Simulation summary

Compound	Space group	System	Theory	Remark	Result	experimental value
Cd4YSbO4	P4/mmm	pressurized to 7.5 GPa	GGA-PBE	without LO-TO splitting	top zone-centre optical mode 462 cm-1	-
Li3VO4	Pmn21	-	GGA-PBE	without LO-TO splitting	top zone-centre optical mode 821 cm-1	highest zone-centre phonon = 884 cm⁻¹ (powder, infrared absorption)
LiNaS2	P3m1	-	PET-OMat-S (machine-learned potential)	-	min. optical phonon freq. at Γ (imag. as negative) -49.62 cm-1	-
ZnMgTe2	P-4m2	(001) biaxial strain, ε = +1%	GGA-PBE	-	volume 32.1 Å³ per atom	-